Computed values

| crystal | space group | case | experimental value | method | result |
|---|---|---|---|---|---|
| CoAlGe | No. 129 | +2% biaxial strain in the (110) plane | - | r²SCAN+rVV10 | electronic DOS in a window of about ±0.2 eV centered on the Fermi energy 0.344 states/eV per atom; spin polarisation in the vicinity of the Fermi level 21.48 %; maximum spin magnetic moment on a single atom 0.664 Bohr magnetons; strain energy per atom 10.09 meV/atom; average in-plane stress (tensile positive) 5.571 GPa |
| GeSbTe3 | No. 160 | - | - | SCAN+rVV10 | electronic DOS in a window of about ±0.2 eV centered on the Fermi energy 0.490 states/eV per atom |
| FeB | No. 187 | +0.75% biaxial strain in the (11-20) plane | - | DFT-LDA | electronic DOS in a window of about ±0.2 eV centered on the Fermi energy 0.428 states/eV per atom; mean Fermi velocity ⟨v_F⟩ 3.713 10⁵ m/s; strain energy per atom 1.783 meV/atom; average in-plane stress (tensile positive) 4.945 GPa |
| RuAgZnSn | F-43m | - | - | HSEsol | electronic DOS in a window of about ±0.2 eV centered on the Fermi energy 0.450 states/eV per atom; mean Fermi velocity ⟨v_F⟩ 7.204 10⁵ m/s |
| Ta2Se | No. 129 | - | - | r²SCAN+D3(BJ) | electronic DOS in a window of about ±0.2 eV centered on the Fermi energy 0.590 states/eV per atom |
| tetragonal GeP | I4mm | - | - | mBEEF | electronic DOS in a window of about ±0.2 eV centered on the Fermi energy 0.196 states/eV per atom; mean Fermi velocity ⟨v_F⟩ 15.29 10⁵ m/s |
| ZrAuZn4 | No. 191 | +1.6% biaxial strain in the (11-20) plane, other dimensions held | - | HSE06 hybrid DFT | electronic DOS in a window of about ±0.2 eV centered on the Fermi energy 0.365 states/eV per atom; strain energy per atom 6.277 meV/atom; average in-plane stress (tensile positive) 3.664 GPa |
| TaMo5 | No. 65 | at 5 GPa | - | HSEsol | electronic DOS in a window of about ±0.2 eV centered on the Fermi energy 0.411 states/eV per atom |
| HfSn2Te6 | No. 148 | at 2 GPa | - | HSE06+D3(BJ) | electronic DOS in a window of about ±0.2 eV centered on the Fermi energy 0.456 states/eV per atom |
| Ta2AlC | No. 160 | on the lattice of V2AlC | - | DFT (PBEsol) | electronic DOS in a window of about ±0.2 eV centered on the Fermi energy 0.243 states/eV per atom; mean Fermi velocity ⟨v_F⟩ 6.995 10⁵ m/s; direction-averaged Drude plasma frequency 5.668 eV; basal-plane Drude plasma energy ħω_p 6.665 eV; bare c-axis plasma frequency ω_p,c 2.748 eV; (ρλ)_avg over directions 12.44 10⁻¹⁶ Ω m² |
| Hf2TiSe6 | No. 148 | -3% biaxial strain in the (0001) plane | - | vdW-DF3-opt1 | electronic DOS in a window of about ±0.2 eV centered on the Fermi energy 0.172 states/eV per atom |
| MnAu5 | No. 65 | - | - | DFT (PBEsol) | electronic DOS in a window of about ±0.2 eV centered on the Fermi energy 0.372 states/eV per atom; spin polarisation in the vicinity of the Fermi level -25.41 %; G_Hill 30.26 GPa; Young's modulus E in the Hill approximation 85.49 GPa; maximum spin magnetic moment on a single atom 4.114 Bohr magnetons; Poisson's ratio (Hill) 0.412 |
| ZrNbRuC | P63mc | - | - | r2SCAN meta-GGA | electronic DOS in a window of about ±0.2 eV centered on the Fermi energy 0.508 states/eV per atom |
| Hf4N | No. 221 | -2.25% uniaxial strain along [001], other dimensions held | - | HSE03 | electronic DOS in a window of about ±0.2 eV centered on the Fermi energy 0.797 states/eV per atom; strain energy per atom 7.207 meV/atom; stress along the uniaxial loading direction (positive for tension) -5.964 GPa |
| Hf3ZrCN3 | Immm | - | - | DFT-LDA | electronic DOS in a window of about ±0.2 eV centered on the Fermi energy 0.263 states/eV per atom |
| Mg3PtAu2 | No. 123 | - | - | DFT-LDA | electronic DOS in a window of about ±0.2 eV centered on the Fermi energy 0.296 states/eV per atom |
| WMoO4 | Cmmm | -1.5% uniaxial strain along [001] | - | DFT (PBEsol) | electronic DOS in a window of about ±0.2 eV centered on the Fermi energy 0.268 states/eV per atom; direction-averaged Drude plasma frequency 4.075 eV; (ρλ)_avg over directions 16.56 10⁻¹⁶ Ω m²; strain energy per atom 3.219 meV/atom; stress along the uniaxial loading direction (positive for tension) -6.702 GPa |
| Mo6GeSi2 | No. 189 | - | - | r2SCAN meta-GGA | electronic DOS in a window of about ±0.2 eV centered on the Fermi energy 0.523 states/eV per atom |
| cubic SrFeO3 | - | -1.5% biaxial strain in the (110) plane | SrFeO3 (Pm-3m): ordered moment 2.96 μB (for Fe, at 2 K, by neutron diffraction, on a single crystal) | HSE06 hybrid DFT | electronic DOS in a window of about ±0.2 eV centered on the Fermi energy 0.077 states/eV per atom; spin polarisation in the vicinity of the Fermi level 100 %; maximum spin magnetic moment on a single atom 3.603 Bohr magnetons; strain energy per atom 5.746 meV/atom; average in-plane stress (tensile positive) -5.572 GPa |
| SrPdAl3 | I4mm | - | - | r²SCAN+rVV10 | electronic DOS in a window of about ±0.2 eV centered on the Fermi energy 0.416 states/eV per atom |
| Fe2CoZn | No. 99 | - | - | TPSS | electronic DOS in a window of about ±0.2 eV centered on the Fermi energy 0.732 states/eV per atom; mean Fermi velocity ⟨v_F⟩ 2.582 10⁵ m/s; spin polarisation in the vicinity of the Fermi level -54.94 %; maximum spin magnetic moment on a single atom 2.592 Bohr magnetons |
| Sc2Zn | I4/mmm | - | - | r2SCAN meta-GGA | electronic DOS in a window of about ±0.2 eV centered on the Fermi energy 1.233 states/eV per atom; mean Fermi velocity ⟨v_F⟩ 2.040 10⁵ m/s; direction-averaged Drude plasma frequency 2.825 eV; basal-plane Drude plasma energy ħω_p 2.611 eV; bare c-axis plasma frequency ω_p,c 3.209 eV; (ρλ)_avg over directions 17.45 10⁻¹⁶ Ω m² |
| Ti2MoAlN2 | No. 44 | - | - | HISS | electronic DOS in a window of about ±0.2 eV centered on the Fermi energy 0.350 states/eV per atom |
| Mg4LaCd | No. 123 | - | - | OFR2 | electronic DOS in a window of about ±0.2 eV centered on the Fermi energy 0.485 states/eV per atom |
| Zr2AlC | R-3m | on the lattice of Zr2GaC | - | HSE06 hybrid DFT | electronic DOS in a window of about ±0.2 eV centered on the Fermi energy 0.276 states/eV per atom; mean Fermi velocity ⟨v_F⟩ 6.060 10⁵ m/s |
| CaLaPdCu | No. 216 | - | - | revTPSS | electronic DOS in a window of about ±0.2 eV centered on the Fermi energy 0.642 states/eV per atom; mean Fermi velocity ⟨v_F⟩ 5.026 10⁵ m/s |
| Hf2CuGa | No. 38 | - | - | HSE06 hybrid DFT | electronic DOS in a window of about ±0.2 eV centered on the Fermi energy 0.610 states/eV per atom; mean Fermi velocity ⟨v_F⟩ 4.671 10⁵ m/s |
| In3BN4 | No. 215 | at 6 GPa | - | DFT (PBEsol) | electronic DOS in a window of about ±0.2 eV centered on the Fermi energy 0.039 states/eV per atom |
| Cs2AuCdI | No. 129 | at 2 GPa | - | PBEsol+D3 | electronic DOS in a window of about ±0.2 eV centered on the Fermi energy 0.258 states/eV per atom |
| V2Al3 | No. 12 | -2% uniaxial strain along [001] | - | DFT-LDA | electronic DOS in a window of about ±0.2 eV centered on the Fermi energy 0.421 states/eV per atom |
| AlNiCu | No. 74 | - | - | r2SCAN meta-GGA | electronic DOS in a window of about ±0.2 eV centered on the Fermi energy 0.481 states/eV per atom; (ρλ)_avg over directions 11.11 10⁻¹⁶ Ω m² |
| Sc3Pt2 | No. 164 | - | - | MS-B86bl | electronic DOS in a window of about ±0.2 eV centered on the Fermi energy 0.516 states/eV per atom |